Task: estimate the r2SCAN meta-GGA result for YIr3Si2 (Imma).
Answer: volume 16.0 A^3/atom

Task: estimate the r2SCAN+rVV10 result for antifluorite Mg2C.
Answer: volume 13.2 A^3/atom

Task: estimate the r2SCAN meta-GGA result for tetragonal Re2B (I4/mcm, no. 140).
Answer: volume 11.5 A^3/atom

In the lab, Cs2AgBiCl6 (Fm-3m) shows a volume of 31.43 Å³/atom (293 K, diffraction).
Q: What does HSEsol give for Cs2AgBiCl6 (P4/mmm)?
A: The volume is 31.1 A^3/atom.